PBE run on PZT 50/50 in Amm2, (0 1 0) facet, 8.0 Å film finished: electron affinity χ = 2.6 eV
WC run on Rb2BrI in P4/mmm, (1 1 0) facet, 17.7 Å film finished: electron affinity χ = 1.7 eV
PBEsol run on cobalt, film, in (0001) orientation,, about 12 Å thick, with Ru for the outermost Co finished: electronic DOS in a window of about ±0.2 eV centered on the Fermi energy = 1.155 states/eV per atom, degree of spin polarisation around E_F = -19.62 %, maximum spin magnetic moment on a single atom = 1.660 μ_B
PET-OMat-S (machine-learned potential) run on FeCoB in Ima2 finished: formation energy per atom = -0.3 eV per atom
SevenNet-l3i5+D3(BJ) (machine-learned potential) run on BiInPCl in R3m finished: lowest q = 0 optical phonon frequency ν_opt (minus sign if imaginary) = 55.75 cm^-1
PET-OMat-S (machine-learned potential) run on NiHI in P6_3/mmc, (11-20) facet, 11.1 Å film finished: E_surf = 0.2 J m-2
PBE+D3(BJ) run on Sb2SeTe2 in R3m, 2D sheet, 2 layers (remark: doubtful) finished: IP = 5.3 eV
LDA run on SnSiGeO6 in P2 finished: average bond length from Si to its 4 closest atoms = 1.611 Å, average bond length from Ge to its 4 closest atoms = 1.722 Å
PBE run on HfZr3O8 in I-42m, neutral O vacancy (next to 1 Hf and 1 Zr), 24-atom cell finished: calculated largest gap near E_F = 2.488 eV, calculated E_LUMO − E_HOMO = 0.962 eV
PBE run on CuAg2Co in P4mm, (1 1 0) facet, 7.7 Å film (remark: doubtful: it includes the strain energy of another functional's geometry) finished: E_surf = 1.2 J m-2
PBE run on Bi2In2Ni3 in C2/m, (0 0 1) facet, 5.2 Å film (remark: doubtful) finished: electronic DOS in a window of about ±0.2 eV centered on the Fermi energy = 0.797 states/eV per atom
PBE run on GeSiO4 in Cc finished: average bond length from Ge to its 4 closest atoms = 1.759 Å
LDA run on VCoCu in I4mm, (100) surface, 7.5 Å film (remark: doubtful: it includes the strain energy of another functional's geometry) finished: E_surf = 3.2 J m-2
GLLB-SC run on Mo2S3Se in C2/m, 2D sheet, 2 layers finished: calculated energy gap = 1.6 eV; vs measured: Mo2S3Se (alloy, P63/mmc): optical gap 1.79 eV (1 layer, photoluminescence)
r2SCAN run on CuO in P42/mmc, (101) surface, 5.0 Å film finished: electronic DOS in a window of about ±0.2 eV centered on the Fermi energy = 0.580 states/eV per atom
MACE-MPA-0 (machine-learned potential) run on Al2NiCo in P2_1 finished: compression modulus = 156 GPa